Simulation summary

1. ordered PdSe0.5Te0.5 (P-6m2), (11-20) slab, 6.1 Å thick: DFT-LDA E_vac − EF 5.06 eV
2. ferroelectric LiTaO3 (R3c), (11-20) surface, 10.3 Å film: WC valence band maximum below the vacuum level 6.72 eV
3. HfZr2N3 (P-3m1), (10-10) surface, 8.3 Å film: DFT (PBEsol) density of states N(E) averaged over approximately EF ± 0.2 eV 0.501 states/eV per atom
4. KBBF (Be2KBO3F2), Ge at the B position (Ge_B), 1 in every 4 substituted: DFT (PBE) (remark: doubtful) largest local magnetic moment (spin contribution) 0.323 Bohr magnetons
5. Mg3Zn5S8 (Pm): PET-OMAD-S+D3(BJ) (machine-learned potential) volume per atom 19.8 Å^3/atom
6. MnIr (P4/mmm), (110) slab, 3.7 Å thick: DFT (PBE) magnetic moment per atom 1.71 μ_B/atom
7. AlB2-type scandium diboride, (11-20) slab, 7.8 Å thick: DFT (PBE) (remark: doubtful) density of states N(E) averaged over approximately EF ± 0.2 eV 0.356 states/eV per atom
8. germanium-I, (111) slab, slab thickness 6.6 Å, H-passivated: PBE+D3(BJ) conduction band minimum below the vacuum level 3.92 eV
9. ordered Sn0.2Si0.3Ge0.5 (Cm), neutral vacant Ge site (Va_Ge) (site 5 of 5), supercell size: 30 atoms: DFT (PBE) average outward movement of the atoms coordinating the defect site -0.536 Å, largest displacement magnitude among host-lattice atoms 2.282 Å
10. barium hexafluorogermanate (R-3m), Al at the Ge position (Al_Ge), biaxial ε∥ = +1.6% on (0001), doping level 1/4: RPBE M_tot per cell 0.987 Bohr magnetons, largest local magnetic moment (spin contribution) 0.136 Bohr magnetons
11. InAuO2 (R-3m): r2SCAN+rVV10 density of states N(E) averaged over approximately EF ± 0.4 eV 0.110 states/eV per atom
12. MoSSe (Cm): HSE06@PBE theoretical smallest direct gap 1.838 eV
13. In3PAs2 (Imm2), (010) slab, 6.4 Å thick: DFT (PBEsol) theoretical smallest direct gap 1.010 eV; vs measured: bulk In3PAs2 (alloy, F-43m): band gap 0.7 eV (0 K, transmission edge and photoluminescence)
14. rock-salt europium monoxide, (110) slab, 3.5 Å thick: DFT (r2SCAN) (remark: doubtful: it includes the strain energy of another functional's geometry) γ_surf 0.88 J m⁻²
15. CuCo (P-6m2), (11-20) slab, 6.2 Å thick: optB86b-vdW density of states N(E) averaged over approximately EF ± 0.2 eV 1.147 states/eV per atom, spin polarisation near the Fermi level -74.61 %, largest local magnetic moment (spin contribution) 1.822 Bohr magnetons
16. GaAl2N3 (P-3m1), (11-20) surface, 7.3 Å film: PBEsol+D3 (remark: doubtful: it includes the strain energy of another functional's geometry) γ_surf 3.35 J m⁻²
17. titanium tribromide, Te at the Br position (Te_Br) in a sheet, 16.7% Te substitution: DFT (PBE) density of states N(E) averaged over approximately EF ± 0.4 eV 0.338 states/eV per atom, spin polarisation near the Fermi level 75.46 %, M_tot per cell 1 Bohr magnetons, largest local magnetic moment (spin contribution) 0.417 Bohr magnetons
18. t-hafnium oxide, (100) slab, 9.0 Å thick: DFT (PBE) theoretical band gap 3.09 eV; vs measured: bulk HfO2 (monoclinic, P21/c): band gap 5.8 eV
19. ordered Mg0.2Zn0.8S (R3m), (11-20) slab, 3.9 Å thick: DFT (PBE) conduction band minimum below the vacuum level 3.33 eV
20. ordered Sn0.5Si0.5C (I-42d): DFT (PBE) electron effective mass 0.29 mₑ
21. PtPd2MgN3F3 (Pm): DFT (PBE) (remark: doubtful: the cell and its end members may not have kept one structure) mixing enthalpy with respect to Pm MgPt3N3F3 and Pm MgPd3N3F3 -71.05 meV/atom
22. ordered CdS0.75Te0.25 (R-3m), In at the Cd position (In_Cd) (next to 6 S), 1 in every 16 substituted: r2SCAN+D3(BJ) substitution energy 0.05 eV
23. NiAuSn2 (P-3m1), (11-20) surface, 4.2 Å film: MACE-MPA-0 (machine-learned potential) γ_surf 0.71 J m⁻²
24. Hg2MgTe3 (I-4m2), (100) slab, 6.9 Å thick: DFT (PBEsol) conduction band minimum below the vacuum level 4.02 eV
25. rock-salt potassium fluoride, (001) slab, 13.6 Å thick: DFT (PBEsol) (remark: doubtful) theoretical smallest direct gap 5.970 eV; vs measured: bulk KF (rocksalt, Fm-3m): band gap 10.7 eV
26. magnesium titanate (C2/m), P at the O position (P_O) (3-fold site), 1 in every 18 substituted: TPSS (remark: doubtful: it includes the strain energy of another functional's geometry) substitution energy 6.78 eV
27. HfS2, Sb substituting for S in a sheet, 7.14% Sb: DFT (PBEsol) (remark: doubtful: the moment doesn't fit the electron count, so bands are partly filled on this k-mesh) theoretical maximum bandgap in the neighbourhood of the Fermi energy 0.555 eV, theoretical electronic gap between occupied and empty levels 0.000 eV
28. Sb2STe2 (R3m): r2SCAN+D3(BJ) theoretical band gap 0.45 eV
29. MoNb2WTa2C3N3 (Cm): DFT (r2SCAN) theoretical band gap 0.00 eV
30. Si3C2Ge (I-4m2), (100) surface, 4.9 Å film: DFT (PBEsol) E_vac − EF 4.96 eV
31. tantalum pentoxide (Cmmm), (100) slab, 5.8 Å thick: PW91 (remark: doubtful: it includes the strain energy of another functional's geometry) γ_surf 0.73 J m⁻²
32. KCrF3 (C2/m): DFT (PBE) largest local magnetic moment (spin contribution) 3.476 Bohr magnetons; vs measured: ordered moment 3.34 μB (monoclinic perovskite (I112/m), for Cr, 10 K, neutron powder diffraction)